DFT results

| Formula | Space group | System | expt. | Method | Remark | Result |
|---|---|---|---|---|---|---|
| CO2 | Pnma | - | CO2 (dry ice, Pa-3): density 1560 kg/m³ | r2SCAN+D3(BJ) | - | unit-cell parameter c 3.649 Å; volumetric mass density 1.738 g cm⁻³; average nearest-neighbor distance 1.160 Å |
| Hg₃Be₅S₇Se | P3m1, trigonal | (101̄0)-plane biaxial strain: +0.8% | - | HSE06 | - | unit-cell parameter c 25.42 Å; volumetric mass density 5.271 g cm⁻³; average nearest-neighbor distance 2.209 Å; minimum first-shell distance around Hg 2.463 Å; maximum first-shell Hg–neighbour separation r_max 2.527 Å; out-of-plane strain normal to (101̄0) -0.656 % |
| GaAl₃AsSb₃ | P3m1, trigonal | (101̄0)-plane biaxial strain: +2% | - | PBEsol | - | unit-cell parameter c 14.34 Å; volumetric mass density 4.316 g cm⁻³; average nearest-neighbor distance 2.603 Å; minimum first-shell distance around Sb 2.646 Å; maximum first-shell Sb–neighbour separation r_max 2.712 Å; out-of-plane strain normal to (101̄0) -1.301 % |
| NaRhF₆ | R3̄, rhombohedral | - | a = 5.24, c = 14.62 Å (powder XRD) | r²SCAN | doubtful | unit-cell parameter c 14.66 Å |
| RbAgBr₃ | I4/m, tetragonal | +1% [100] uniaxial strain | - | PBEsol | - | unit-cell parameter c 10.62 Å; volumetric mass density 4.795 g cm⁻³; average nearest-neighbor distance 2.811 Å; minimum first-shell distance around Rb 3.703 Å; maximum first-shell Rb–neighbour separation r_max 3.812 Å; average lateral strain -0.397 % |
| Ag₃NbSeTe₃ | R3m, rhombohedral | Cm ordering, 50% unlike pairs | - | HSE06 | - | unit-cell parameter c 11.02 Å; volumetric mass density 5.497 g cm⁻³; average nearest-neighbor distance 2.607 Å |
| epsilon-Ti₂N | P4₂/mnm, tetragonal | (100)-plane biaxial strain: +2.4% | unstrained Ti2N (P42/mnm): density 4.913 g/cm³ (X-ray density); unstrained Ti2N (anti-rutile type, P42/mnm): a = 4.943, c = 3.036 Å (298 K) | r²SCAN | - | unit-cell parameter c 3.095 Å; volumetric mass density 4.825 g cm⁻³; average nearest-neighbor distance 2.082 Å; minimum first-shell distance around N 2.082 Å; maximum first-shell N–neighbour separation r_max 2.098 Å; out-of-plane strain normal to (100) -2.154 % |
| Zr3Au5 | P4/mmm | - | - | r²SCAN | doubtful | unit-cell parameter c 12.08 Å |
| NiRu₇ | P6̄m2, hexagonal | (101̄0)-plane biaxial strain: -0.5% | - | r²SCAN | - | unit-cell parameter c 4.213 Å; volumetric mass density 12.09 g cm⁻³; average nearest-neighbor distance 2.600 Å; minimum first-shell distance around Ru 2.584 Å; maximum first-shell Ru–neighbour separation r_max 2.784 Å; out-of-plane strain normal to (101̄0) 0.385 % |
| Hf3Te2 | I4/mmm | +1.5% uniaxial strain along [100] | unstrained Hf3Te2 (I4/mmm): a = 3.684, c = 17.901 Å (cell quoted from ICSD entry 75936) | r2SCAN+D3(BJ) | - | unit-cell parameter c 18.15 Å; volumetric mass density 10.61 g cm⁻³; average nearest-neighbor distance 2.937 Å; minimum first-shell distance around Te 2.918 Å; maximum first-shell Te–neighbour separation r_max 3.015 Å; average lateral strain -0.494 % |
| V₃As₂ | P4/m, tetragonal | (110)-plane biaxial strain: -4.5% | unstrained V3As2 (P4/m): a = 9.413, c = 3.336 Å (diffraction) | PBEsol | - | unit-cell parameter c 3.104 Å; volumetric mass density 7.515 g cm⁻³; average nearest-neighbor distance 2.408 Å; minimum first-shell distance around As 2.350 Å; maximum first-shell As–neighbour separation r_max 2.737 Å; out-of-plane strain normal to (110) 3.975 % |
| BaCdCu2P2 | P-3m1 | - | - | r²SCAN | doubtful | unit-cell parameter c 8.034 Å; avg. NN distance at the Cd site (12 neighbors) 2.885 Å |
| Cd₆S₂SeTe₃ | P3m1, trigonal | (101̄0)-plane biaxial strain: -0.8% | - | HSE06 | - | unit-cell parameter c 21.60 Å; volumetric mass density 5.436 g cm⁻³; average nearest-neighbor distance 2.656 Å; minimum first-shell distance around Te 2.778 Å; maximum first-shell Te–neighbour separation r_max 2.824 Å; out-of-plane strain normal to (101̄0) 0.788 % |
| Nb₂VN₃ | R32, rhombohedral | +2.4% [11̄00] uniaxial strain | - | r²SCAN | - | unit-cell parameter c 8.386 Å; volumetric mass density 7.504 g cm⁻³; average nearest-neighbor distance 2.164 Å; minimum first-shell distance around V 2.163 Å; maximum first-shell V–neighbour separation r_max 2.199 Å; average lateral strain -0.533 % |
| GaAl₄N₅ | I4̄, tetragonal | +3% [110] uniaxial strain | - | PBEsol | - | unit-cell parameter c 4.334 Å; volumetric mass density 3.814 g cm⁻³; average nearest-neighbor distance 1.902 Å; minimum first-shell distance around Ga 1.956 Å; maximum first-shell Ga–neighbour separation r_max 1.966 Å; average lateral strain -0.868 % |
| LaNiSb | P6₃/mmc, hexagonal | (101̄0)-plane biaxial strain: +2.4% | unstrained LaNiSb (P63/mmc): a = 4.406, c = 8.396 Å (X-ray powder diffraction) | r²SCAN | - | unit-cell parameter c 8.724 Å; volumetric mass density 7.263 g cm⁻³; average nearest-neighbor distance 2.759 Å; minimum first-shell distance around Sb 2.533 Å; maximum first-shell Sb–neighbour separation r_max 2.544 Å; out-of-plane strain normal to (101̄0) -2.457 % |